DFT results

According to PBEsol, zinc blende AlSb (at 8 GPa) has a mean atomic volume of 26.0 Å3/atom. As measured, AlSb (F-43m) at ambient pressure has a volume of 28.86 Å³/atom (diffraction).